compound	space group	method	volume [Å³ per atom]	experimental value
SnZrSiGeO<sub>8</sub>	I-4m2	PBEsol	11	-
Co<sub>2</sub>TiSc	Fm-3m	MACE-MPA-0 (machine-learned potential)	14	-
CaAuAl2	Cmcm	PBEsol	20	-
In<sub>3</sub>Cd<sub>3</sub>Pd<sub>2</sub>	Amm2	r2SCAN	21	-
Nb<sub>2</sub>Ti<sub>3</sub>ZrSb<sub>2</sub>	I4mm	PET-OMat-S (machine-learned potential)	19	-
Li<sub>4</sub>SO	P4/mmm	SevenNet-l3i5 (machine-learned potential)	12	-
beta-Er<sub>2</sub>Si<sub>2</sub>O<sub>7</sub>	-	PBEsol	13	Er2Si2O7 (P21/c): volume = 12.69 Å³/atom (diffraction)
BaPb<sub>2</sub>BN<sub>3</sub>	P4/mmm	vdW-DF3-opt1	19	-
Ga<sub>6</sub>In<sub>5</sub>AlO<sub>18</sub>	P1	PBEsol	15	-
VAg<sub>2</sub>KO<sub>4</sub>	I-42m	HSE06	16	-
Li2HgBr4	I-4	LDA	26	-
Li<sub>6</sub>AsP	Amm2	SevenNet-0 (machine-learned potential)	16	-
Mn3Co2IrSi6	C2/m	r2SCAN	11	-
Ga<sub>2</sub>Al<sub>2</sub>NPAs<sub>2</sub>	C2	AM05	19	-
WV<sub>3</sub>	Immm	SevenNet-l3i5 (machine-learned potential)	14	-
FeB-type LaSi	-	PET-MAD-S 1.6 (machine-learned potential)	25	volume = 25.16 Å³/atom (diffraction)
BiAuSr	F-43m	r2SCAN	30	BiAuSr (P63/mmc): volume = 28.80 Å³/atom (diffraction)
Cs3Rb2I5	C2/m	PET-MAD-S 1.6 (machine-learned potential)	55	-
Ta<sub>2</sub>VTi<sub>2</sub>C<sub>5</sub>	Cm	MACE-MPA-0 (machine-learned potential)	10	-
GaCuSr<sub>2</sub>	R3m	PBEsol	32	-
Ag4Ta3NbO12	Im-3m	HSE06	12	-
MnSc<sub>2</sub>C<sub>2</sub>	C2/m	r2SCAN	13	-
Cd<sub>4</sub>Mg<sub>2</sub>TeSe<sub>5</sub>	P1	PBEsol	29	-
α-SnSe	Pnma	rev-vdW-DF2	27	SnSe (Fm-3m): volume = 27.27 Å³/atom (diffraction)